DFT results

DFT (LDA) gives the (110) GeSe2 surface in I-42d (film thickness 10.7 Å) a CBM depth below vacuum of 4.76 eV.
DFT (PBE) gives the (11-20) InBNP surface in P3m1 (film thickness 10.1 Å) an IP of 4.60 eV.
PET-MAD-S 1.6 (machine-learned potential) gives γ-CuBr a polycrystalline longitudinal elastic wave velocity v_l of 3.571 km s⁻¹, a transverse wave speed c_T in a polycrystalline solid of 1.447 km s⁻¹ and an elastic-constant Debye temperature T_D of 172.7 K. When it is measured, the longitudinal speed of sound is 3.33 km/s (single crystal, low temperature, resonant Brillouin scattering) and the Debye temperature is 163 K (from elastic constants, from the elastic constants measured by Hanson et al.).
DFT (r2SCAN) gives the (11-20) MoRu surface in P-6m2 (film thickness 6.8 Å) a ⟨d_NN⟩ of 2.582 Å, a slab thickness between the outermost nuclei of 5.294 Å and a shortest interatomic contact of 2.548 Å.